DFT results

Measurements on Na2AgSb (Cmcm) find a = 9.29 Å (on the paper's own axes). PBE gives Na2AgSb [Cmcm] a lattice constant a of 9.329 Å, a lattice constant b of 7.881 Å, a lattice constant c of 5.843 Å, a density of 4.261 g/cm³, a mean distance to the nearest neighbour of 2.963 Å and a mean distance from Sb to its 2 nearest neighbours of 2.727 Å. LDA predicts that a substitutional silicon impurity at the aluminum site in a sheet of aluminum nitride (substituted fraction x = 1/16) has a lattice constant a of 3.090 Å, a height between the outermost atoms of 0.000 Å, a mean distance from the doped site to its 3 nearest neighbours of 1.683 Å and a change in area per atom of -0.541 %. Experiment gives NaTaO3 (perovskite type, Pnma) a density of 7.119 g/cm³ (X-ray cell volume). r²SCAN gives sodium tantalate [R3̄] a lattice constant a of 5.342 Å, a lattice constant c of 15.56 Å, a density of 6.525 g/cm³, a mean distance to the nearest neighbour of 2.006 Å and a mean distance from Na to its 6 nearest neighbours of 2.404 Å. Experiment gives CoGa (Pm-3m) a = 2.883 Å (diffraction). PBE predicts that CsCl-type CoGa has a lattice constant a of 2.891 Å. PBE predicts that N substituting for C in Si4C3Ge [P-43m] (1 in 12) has a lattice constant a of 4.691 Å, a mean distance from the doped site to its 4 nearest neighbours of 2.002 Å and a change in volume per atom of -0.498 %. PBE predicts that MgZn3O4 [Pm-3m] has a lattice constant a of 4.319 Å. PBEsol predicts that GeSb₂Se₂Te₂ [R3̄m] has a lattice constant a of 4.090 Å and a lattice constant c of 38.14 Å. PBEsol predicts that a substitutional vanadium impurity at the zirconium site (next to 6 N) in HfZr₂CN₂ [P3m1] (substituted fraction x = 1/8) has a lattice constant a of 3.218 Å, a lattice constant c of 7.864 Å, a mean distance from the doped site to its 6 nearest neighbours of 2.236 Å and a change in volume per atom of -1.800 %. PBE predicts that As substituting for Si (site 2 of 5) in CSi5 [P3m1] (1 in 20) has a lattice constant a of 3.612 Å, a lattice constant c of 9.015 Å, a mean distance from the doped site to its 4 nearest neighbours of 2.380 Å and a change in volume per atom of 0.142 %. PBE predicts that Al₃P₂As [I4̄m2] has a lattice constant a of 3.951 Å, a lattice constant c of 16.74 Å, a density of 2.769 g/cm³, a mean distance to the nearest neighbour of 2.409 Å and a shortest distance between two atoms of 2.398 Å. PBEsol gives Zr2CN [R-3m] a lattice constant a of 3.266 Å, a lattice constant c of 31.93 Å, a density of 7.043 g/cm³, a mean distance to the nearest neighbour of 2.288 Å and a shortest distance between two atoms of 2.280 Å. In experiments on TiSi2 (Fddd), a = 4.8, b = 8.27, c = 8.55 Å (quoted from Rosenkranz and Frommeyer, on the paper's own axes) and the density is 4.1 g/cm³. PBEsol gives C54 TiSi2 [Fddd] a lattice constant a of 4.758 Å, a lattice constant b of 8.178 Å, a lattice constant c of 8.506 Å, a density of 4.176 g/cm³, a mean distance to the nearest neighbour of 2.524 Å and a shortest distance between two atoms of 2.517 Å. PBEsol predicts that CsK₃ [P4/mmm] has a lattice constant a of 5.330 Å, a lattice constant c of 10.92 Å, a density of 1.339 g/cm³, a mean distance to the nearest neighbour of 4.566 Å and a shortest distance between two atoms of 4.470 Å. PBEsol gives a (10-10) film of chromium monotelluride (thickness ≈ 10 Å) a lattice constant a of 4.057 Å, a lattice constant b of 6.040 Å, a mean distance to the nearest neighbour of 2.772 Å and a height between the outermost atoms of 9.410 Å. In the lab, ZrNbP (Pnma) shows a = 6.89, b = 3.573, c = 8.358 Å (Guinier X-ray powder diffraction, on the paper's own axes). PBEsol gives ZrNbP [Pnma] a lattice constant a of 6.832 Å, a lattice constant b of 3.541 Å, a lattice constant c of 8.246 Å, a density of 7.162 g/cm³, a mean distance to the nearest neighbour of 2.584 Å and a shortest distance between two atoms of 2.527 Å. PBE gives Hf₂ZrBC₂ [P3m1] a lattice constant a of 3.315 Å and a lattice constant c of 8.323 Å. r²SCAN+D3(BJ) gives a substitutional antimony impurity at the tellurium site (site 1 of 3) in MoVSeTe₃ [P3m1] (substituted fraction x = 1/12) a lattice constant a of 3.523 Å, a lattice constant c of 13.31 Å, a mean distance from the doped site to its 3 nearest neighbours of 2.739 Å and a change in volume per atom of -1.470 %. PBEsol gives a substitutional boron impurity at the carbon site in Hf₃CN₂ [P3̄m1] (substituted fraction x = 1/4) a lattice constant a of 3.220 Å, a lattice constant c of 7.854 Å, a mean distance from the doped site to its 6 nearest neighbours of 2.282 Å and a change in volume per atom of 0.993 %. When SnO2 (P42/mnm) is measured, the density is 6.99 g/cm³. PBEsol gives SnO2 [P3121] a lattice constant a of 5.234 Å, a lattice constant c of 6.248 Å, a density of 5.065 g/cm³, a mean distance to the nearest neighbour of 1.951 Å and a shortest distance between two atoms of 1.951 Å. r²SCAN predicts that a substitutional gallium impurity at the germanium site (site 1 of 2) in GeSi₄ [Cm] (with 25% gallium) has a lattice constant a of 12.89 Å, a lattice constant b of 3.837 Å, a lattice constant c of 9.560 Å, a mean distance from the doped site to its 4 nearest neighbours of 2.407 Å and a change in volume per atom of 0.233 %. PBE gives a sheet of Zn₂PbGeO₄ a lattice constant a of 3.905 Å, a mean distance to the nearest neighbour of 2.063 Å, a height between the outermost atoms of 1.710 Å, a mean distance from Pb to its 4 nearest neighbours of 2.388 Å and a mean distance from Ge to its 4 nearest neighbours of 2.082 Å. PBEsol gives a substitutional zinc impurity at the aluminum site (site 2 of 3) in Al₅P₃Sb₂ [I4̄m2] (with 20% zinc) a lattice constant a of 3.941 Å, a lattice constant c of 30.11 Å, a mean distance from the doped site to its 4 nearest neighbours of 2.384 Å and a change in volume per atom of -1.291 %. PBEsol predicts that TiVO4 [Cmmm] has a lattice constant a of 6.440 Å, a lattice constant b of 6.501 Å, a lattice constant c of 2.875 Å, a density of 4.492 g/cm³, a mean distance to the nearest neighbour of 1.919 Å and a shortest distance between two atoms of 1.909 Å. PBE gives a substitutional iron impurity at the ruthenium site in RuPd₂NiGe₂ [P4̄m2] (substituted fraction x = 1/4) a lattice constant a of 3.680 Å, a lattice constant c of 6.479 Å, a mean distance from the doped site to its 8 nearest neighbours of 2.493 Å and a change in volume per atom of -0.930 %. PBEsol predicts that Si substituting for As (next to 4 Nb and 2 Ta) in TaNb3As2P2 [Pmm2] (12.5% Si) has a lattice constant a of 3.367 Å, a lattice constant b of 3.385 Å, a lattice constant c of 11.43 Å, a mean distance from the doped site to its 6 nearest neighbours of 2.569 Å and a change in volume per atom of -0.217 %. PBEsol gives In₂CS [R3m] a lattice constant a of 3.790 Å and a lattice constant c of 19.80 Å. Experimentally, Fe (Im-3m) has a = 2.866 Å (bcc, ferrite phase in carbon steel). r²SCAN gives bcc Fe [Im-3m] a lattice constant a of 2.863 Å. LDA gives a substitutional chromium impurity at the manganese site in Ruddlesden-Popper Sr₂MnO₄ (substituted fraction x = 1/4) a lattice constant a of 3.714 Å, a lattice constant c of 12.29 Å, a mean distance from the doped site to its 6 nearest neighbours of 1.883 Å and a change in volume per atom of 0.347 %. PBEsol gives α-LaS2 [P21/c] a lattice constant a of 8.100 Å, a lattice constant b of 4.074 Å and a lattice constant c of 8.070 Å. r²SCAN gives a substitutional aluminum impurity at the cadmium site in CdZnTe₂ [R3m] (with 14.3% aluminum) a lattice constant a of 4.453 Å, a lattice constant c of 22.18 Å, a mean distance from the doped site to its 4 nearest neighbours of 2.654 Å and a change in volume per atom of -0.297 %. PBEsol gives Pb substituting for Sb in La4Sb3 [I-43d] (1 in 12) a lattice constant a of 9.586 Å, a mean distance from the doped site to its 8 nearest neighbours of 3.350 Å and a change in volume per atom of 0.486 %. PBE predicts that LuSc2N3 [C2/m] has a lattice constant a of 5.647 Å, a lattice constant b of 9.770 Å and a lattice constant c of 3.254 Å.